| formula | symmetry | case | method | remark | result | experiment |
|---|---|---|---|---|---|---|
| GeC | R3m, #160 | - | DFT-HSE06 | - | computed E_gap 2.89 eV | - |
| CsNa2VO4 | I-42m, #121 | - | DFT-PBEsol | - | elastic modulus C33 57.51 GPa; elastic modulus C44 17.31 GPa; Poisson's ratio (Voigt–Reuss–Hill average) 0.302; polycrystalline longitudinal sound velocity 4.405 km/s; v_t (polycrystal) 2.346 km/s; Debye temperature from elastic constants 306.1 K | - |
| BaPbCl | R-3m | - | r2SCAN+D3(BJ) | - | formation energy -1.78 eV/atom | - |
| Se | C2221, #20 | - | HSE06+D3(BJ) | - | computed smallest valence-to-conduction band gap at the same k-point 2.037 eV; directional harmonic mean hole mass ⟨1/m_h*⟩⁻¹ 0.839 m_0 | Se (P3221): smallest direct gap 1.95 eV (at an unstated temperature); Se (trigonal, P3121): hole mass 1.4 m_e (density-of-states) |
| chalcopyrite AgGaSe2 | - | at 1 GPa | rMGGAC | doubtful: the run may have ended in a false, metastable or unconverged electronic or spin state | computed E_gap 1.80 eV | AgGaSe2 (chalcopyrite, I-42d) at ambient pressure: band gap 1.8 eV (298 K, direct) |
| YbCuIn2 | Cmcm, #63 | - | HSEsol | doubtful | D(E) averaged from about 0.2 eV below to about 0.2 eV above E_F 0.256 states/eV per atom | - |
| Ca4Ti3O10 | I4/mmm, #139 | - | rigid-ion Morse (force field) | - | incompressibility 160 GPa | - |
| CBrN | Imm2 | - | r2SCAN+D3(BJ) | - | CBM effective mass 0.76 m_0 | - |
| Zn3SSe2 | P3m1, #156 | - | TM | doubtful: it includes the strain energy of another functional's geometry | formation energy -0.65 eV/atom | - |
| Fe2IrRh3Pt3 | Cm, #8 | +1% biaxial strain in the (010) plane | DFT-PBEsol | not the ground state | D(E) averaged from about 0.2 eV below to about 0.2 eV above E_F 1.249 states/eV per atom; spin polarization around the Fermi energy 5.12 %; max. atomic spin moment m_s 2.920 μB; energy relative to the unstrained structure 3.000 meV per atom; mean biaxial stress (tension positive) 3.282 GPa | - |
| TiV2CrC4 | R3m, #160 | +0.75% biaxial strain in the (0001) plane | DFT-PBEsol | - | computed E_gap 0.00 eV | - |
| HgZn5STe3Se2 | Pm | - | DFT (LDA) | - | average volume per atom 24.7 Å^3/atom | - |
| HfAuZn4 | P6/mmm, #191 | - | TPSS | - | D(E) averaged from about 0.2 eV below to about 0.2 eV above E_F 0.354 states/eV per atom | - |
| AsNO | Cc | - | mTASK | - | CBM effective mass 0.76 m_0 | - |
| Nb2Pd4InGa | Pmmm, #47 | - | DFT-r2SCAN | - | maximum distance from Nb to its first-shell neighbors 2.927 Å | - |
| RhAg3Cu4 | P2/m, #10 | +2.4% biaxial strain in the (001) plane, other dimensions held | DFT-r2SCAN | - | average nearest-neighbor distance ⟨d_NN⟩ 2.660 Å; shortest bond length from Ag to its first coordination sphere 2.644 Å; maximum distance from Ag to its first-shell neighbors 2.851 Å | - |